First-principles data

Formula, Space group, System, Method, Remark, Result, observed
dwornikite (NiSO4·H2O), -, -, revTPSS, -, spin moment per Ni atom 1.64 μ_B, -
α-thorium dicarbide, "C2/c, No. 15", -, r²SCANh, -, unit cell dimension a 6.774 Å; lattice constant b 4.200 Å; length of lattice vector c 6.760 Å; interaxial angle β 102.78 °, "a = 6.691, b = 4.231, c = 6.744 Å (monoclinic C2/c, powder, on the paper's own axes)"
C14 TiCr2, -, -, LAK, in its own antiferromagnetic order, magnetic moment 0.00 Bohr magnetons per atom, -
mercury thiochromite, "Fd-3m, No. 227", -, BEEF-vdW, -, unit cell dimension a 10.415 Å, a = 10.206 Å (spinel)
palladium(II) iodate, "Pbca, No. 61", -, vdW-DF2, -, V/N 16.4 Å3/atom, "volume = 14.76 Å³/atom (293 K, diffraction)"
Ho-211 (BaHo2CuO5), -, -, HSE06+D3, in its own antiferromagnetic order; 4f moments left out, magnetic moment 0.00 Bohr magnetons per atom, -
calcium metagermanate perovskite, "Pnma, No. 62", -, optB88-vdW, -, unit cell dimension a 5.351 Å; lattice constant b 7.512 Å; length of lattice vector c 5.303 Å, "a = 5.27 Å (single crystal, 295 K, single-crystal XRD, on the paper's own axes)"
KYbSiS4, "P21, No. 4", -, DFT (PBE), -, V/N 25.5 Å3/atom, "volume = 24.10 Å³/atom (298 K, diffraction)"
Th3P4-type La3Se4, -, -, DFT (PBE), -, V/N 26.9 Å3/atom, volume = 26.45 Å³/atom (diffraction)
ZnTe, F-43m, on the r2SCAN+rVV10 structure, "r²SCAN+rVV10 with independent particles and G0W0's gap, where absorption reaches 1 per μm", -, calculated optical gap E_opt 2.67 eV, band gap = 2.26 eV (bulk)
rock-salt rubidium iodide, -, -, PBE+D3, -, K0 11 GPa, "bulk modulus = 10.6 GPa (rocksalt, 293 K)"
CsCl-type TiCo, -, -, RPBE, -, modulus of elasticity in shear (isotropic) 68.4 GPa; isotropic Young's modulus 179 GPa; isotropic Poisson ratio ν 0.306; elastic stiffness c11 245 GPa; elastic stiffness c12 108 GPa; elastic stiffness c13 108 GPa, "shear modulus = 54 GPa, Young's modulus = 143 GPa, C11 = 203 GPa (rectangular parallelepiped resonance), C12 = 129 GPa (rectangular parallelepiped resonance)"
beta-CdP2, P43212, on the r2SCAN structure, "HSE06, changed by as much as spin-orbit coupling changes the semilocal one", -, calculated electronic band gap 2.13 eV, "band gap = 2.06 eV (single crystal, 300 K)"
GdPd3, "Pm-3m, No. 221", -, DFT (PBE), in its own antiferromagnetic order, magnetic moment 0.00 Bohr magnetons per atom, "saturation moment per atom = 1.75 μB (cubic AuCu3 type, 1.8 K, isothermal magnetisation)"
Mg7Si4O14(OH)2, C2, -, LAK, -, ΔHf -2.84 eV atom⁻¹, -
LiCrGe2O6 pyroxene, -, -, r2SCAN meta-GGA, -, unit cell dimension a 9.529 Å; lattice constant b 8.730 Å; length of lattice vector c 5.344 Å; interaxial angle β 103.01 °, "a = 9.792, b = 8.715, c = 5.335 Å (monoclinic pyroxene, low-temperature, 2 K, neutron powder diffraction, on the paper's own axes)"
iron trigallide, "P42/mnm, No. 136", -, PBE+D3, -, calculated minimum direct energy gap 0.64 eV, -
chalcopyrite zinc tin diarsenide, "I-42d, No. 122", -, DFT (PBEsol), -, V/N 25.0 Å3/atom, volume = 25.04 Å³/atom (diffraction)
orthorhombic diantimony triselenide, -, -, BEEF-vdW, without LO-TO splitting, ω_max(Γ) 220 1/cm, "highest zone-centre phonon = 213 cm⁻¹ (at 300 K, by Raman spectroscopy, on a single crystal)"
CoBr2, P-3m1, -, PBE0, -, elastic stiffness c33 2.2 GPa; elastic stiffness c44 0.5 GPa; elastic stiffness c66 20.0 GPa, -
MgCu2-type TmPt2, -, -, revPBE, -, ΔHf -1.09 eV atom⁻¹, -
yttrium platinum antimonide, "F-43m, No. 216", geometry optimized with r2SCAN, LC-ωPBE, -, calculated minimum direct energy gap 4.85 eV, band gap = 0.16 eV (high-temperature resistivity)
TmAu3, Pmmn, -, DFT-LDA, -, V/N 18.0 Å3/atom, volume = 18.83 Å³/atom (diffraction)
PbCl2-type thorium disulphide, "Pnma, No. 62", -, B3LYP, -, calculated electronic band gap 2.61 eV, -
KEuGeS4, "P21, No. 4", -, r²SCAN+rVV10, -, magnetic moment 0.86 Bohr magnetons per atom, -
LiSrBO3, "P21/c, No. 14", geometry optimized with r2SCAN, HSE06 with spin-orbit coupling, -, calculated electronic band gap 6.23 eV, "LiSrBO3 (P21/c): optical gap = 5.81 eV (powder, sol-gel phosphor host, Gd-doped samples studied, diffuse reflectance)"
europium(III) tungstate, "C2/c, No. 15", -, "HSE06, corrected for spin-orbit coupling", -, ΔHf -2.47 eV atom⁻¹, -
α-ZrSi, Pnma, -, "PET-OMat (a learned potential that was trained on PBE), at its own relaxed structure and not DFT's", -, ΔHf -0.94 eV atom⁻¹, "formation enthalpy = -37 kcal/mol, or -0.802 eV/atom (FeB type, 298 K)"
Au2HfAl, Fm-3m, -, "BEEF-vdW, with its ensemble's spread", -, ΔHf -0.43 eV atom⁻¹, -
monoclinic indium orthoniobate, -, -, vdW-DF-cx, -, modulus of elasticity in shear (isotropic) 63.8 GPa; isotropic Young's modulus 170 GPa; isotropic Poisson ratio ν 0.334; elastic stiffness c11 249 GPa; elastic stiffness c12 145 GPa; elastic stiffness c13 144 GPa, -
NdAlGe, "I41md, No. 109", -, HSE06+D3, -, ΘD 392 K, -
MoF5, C2/m, -, vdW-DF2, -, magnetic moment 0.00 Bohr magnetons per atom, -